First-principles data

NpBr3 in P6_3/m (biaxially strained by +2.4% in the (0001) plane) was studied in r²SCAN-L, where its total magnetic moment per atom equals 1.00 μB/atom. UPTe in I4/mmm was studied in LDA, where its total magnetic moment per atom equals 0.46 μB/atom. When it is measured, the saturation moment per atom is 0.4567 μB (5 K, spontaneous moment from easy-axis magnetisation). FrKMnF5 in Pmmm was studied in HSE06, where its total magnetic moment per atom equals 0.00 μB/atom. Within SCAN, CaCrO2 in P4/mmm (remark: not the ground state) is found to have a total magnetic moment per atom of 0.85 μB/atom.